First-principles data

According to r2SCAN+D3(BJ), silicon tetrafluoride (C2/c) (+2% biaxial strain in the (001) plane) has a volume of 14.0 Å³/atom. When unstrained SiF4 (I-43m) is measured, the volume is 15.83 Å³/atom (diffraction).
According to BLYP, ordered Ba0.25Ca0.75Te (Cmmm) has a Debye temperature from elastic constants of 227.6 K.